[HSE06, on the structure from r²SCAN, of the electrons alone, at long wavelengths] CuPSeTh (P3m1): Δn (HSE06) = 0.321, refractive index from the HSE06 hybrid functional = 3.197
[HSE06, on the structure from r²SCAN+rVV10, of the electrons alone, at long wavelengths] O3PbSe (P2_1/m): Δn (HSE06) = 0.110, refractive index from the HSE06 hybrid functional = 2.054; vs expt.: refractive index 2.14 (mineral optics)
[HSE06, on the structure from r²SCAN+rVV10, of the electrons alone, at long wavelengths] CrMo7Te16 (P-6m2): Δn (HSE06) = 1.484, refractive index from the HSE06 hybrid functional = 3.973
[HSE06, on the structure from r²SCAN, of the electrons alone, at long wavelengths] GdO3Ta (P2_1): Δn (HSE06) = 0.717, refractive index from the HSE06 hybrid functional = 2.514
[HSE06, on the structure from r²SCAN+rVV10, of the electrons alone, at long wavelengths] O2Se (P4_12_12): Δn (HSE06) = 0.111, refractive index from the HSE06 hybrid functional = 2.108; vs expt.: O2Se (P42/mbc): size of the birefringence 0.03 (at 589 nm), refractive index 1.76 (at 589 nm)
[HSE06, on the structure from r²SCAN, of the electrons alone, at long wavelengths] O4PaY (I4_1/amd): Δn (HSE06) = 0.040, refractive index from the HSE06 hybrid functional = 2.136
[HSE06, on the structure from r²SCAN, of the electrons alone, at long wavelengths] AsO7P2Rb (C2): Δn (HSE06) = 0.142, refractive index from the HSE06 hybrid functional = 1.592
[HSE06, on the structure from r²SCAN+rVV10, of the electrons alone, at long wavelengths] Li3Ti4NiPt3In3Sn (Cm): Δn (HSE06) = 0.050, refractive index from the HSE06 hybrid functional = 4.430
[HSE06, on the structure from r²SCAN+rVV10, of the electrons alone, at long wavelengths] SiTe2 (I-42d): Δn (HSE06) = 0.025, refractive index from the HSE06 hybrid functional = 2.782
[HSE06, on the structure from r²SCAN+rVV10, of the electrons alone, at long wavelengths] 3R-MoSe2 (R3m): Δn (HSE06) = 1.407, refractive index from the HSE06 hybrid functional = 3.555; vs expt.: MoSe2 (2H, P63/mmc): refractive index 3.26 (at 400 nm, Kramers-Kronig reflectivity); MoSe2 (layered, uniaxial, P63/mmc): size of the birefringence 1.44 (at 1550 nm, optically negative, spectroscopic ellipsometry)
[HSE06, on the structure from r²SCAN+rVV10, of the electrons alone, at long wavelengths] Hf2O3Se (P21): Δn (HSE06) = 0.077, refractive index from the HSE06 hybrid functional = 2.355
[HSE06, on the structure from r²SCAN, of the electrons alone, at long wavelengths] B4O12Sr2TiZr (R-3): Δn (HSE06) = 0.163, refractive index from the HSE06 hybrid functional = 1.808
[HSE06, on the structure from r²SCAN+rVV10, of the electrons alone, at long wavelengths] 2H-MoTe2 (P63/mmc): Δn (HSE06) = 1.384, refractive index from the HSE06 hybrid functional = 3.858; vs expt.: size of the birefringence 1.54 (roughly, negative, for light of 1,550 nm, by spectroscopic ellipsometry, on exfoliated multilayer flakes), refractive index 4.9 (2H, single crystal, in the basal plane, 77 K, long-wavelength limit, n-type)
[HSE06, on the structure from r²SCAN+rVV10, of the electrons alone, at long wavelengths] F2O3Sn4 (R3): Δn (HSE06) = 0.159, refractive index from the HSE06 hybrid functional = 2.366
[HSE06, on the structure from r²SCAN, of the electrons alone, at long wavelengths] GdMn2O5 (Pbam): Δn (HSE06) = 0.285, refractive index from the HSE06 hybrid functional = 2.298
[HSE06, on the structure from r²SCAN, of the electrons alone, at long wavelengths] GaN (Fm-3c): Δn (HSE06) = 0.000, refractive index from the HSE06 hybrid functional = 1.926; vs expt.: GaN (wurtzite, P63mc): refractive index 2.33 (visible range)
[HSE06, on the structure from r²SCAN, of the electrons alone, at long wavelengths] As4CdGe2Zn (I-4): Δn (HSE06) = 0.075, refractive index from the HSE06 hybrid functional = 3.541